DFT results

At the PBE level, In2GaS3 (space group Immm) (-1.5% biaxial strain in the (001) plane) shows an a-axis lattice constant of 3.834 Å, a lattice parameter b of 5.634 Å, a length of lattice vector c of 11.95 Å, a crystal density of 5.088 g/cm^3, a mean NN distance of 2.739 Å and a shortest S–X distance (X in the first shell) of 2.714 Å.
At the PBE level, tetragonal Ni$_{6}$FeMn (space group P4/mmm) shows an a-axis lattice constant of 3.559 Å, a length of lattice vector c of 7.108 Å, a crystal density of 8.538 g/cm^3 and a mean NN distance of 2.499 Å.
According to PBE, cubic zinc sulfide (P = 1.5 GPa) has a mean atomic volume of 19.8 Å³/atom. Experiment gives ZnS (F-43m) at ambient pressure a volume of 19.84 Å³/atom (diffraction).
At the Tersoff (force field) level, germanium-III shows a mean atomic volume of 21.8 Å³/atom. Measurements on it find a volume of 20.45 Å³/atom (diffraction).
At the PBE level, hexagonal VCsBr$_{3}$ (space group P6$_{3}$/mmc) (+4.5% equibiaxial strain in (10$\bar{1}$0), other strain components zero) (remark: not the ground state) shows a magnetic moment of 0.60 μB/atom.
At the PBEsol level, tetragonal bismuth (space group I4$_{1}$/amd) shows a mean atomic volume of 32.4 Å³/atom. When Bi (R-3m) is measured, the volume is 35.38 Å³/atom (diffraction).
At the LDA level, rhombohedral Au$_{2}$Cl$_{3}$ (space group R$\bar{3}$c) shows a mean atomic volume of 21.4 Å³/atom.
At the PBE level, ZrTaSi2 (space group Pmm2) (at 2.5 GPa) shows a mean atomic volume of 16.6 Å³/atom.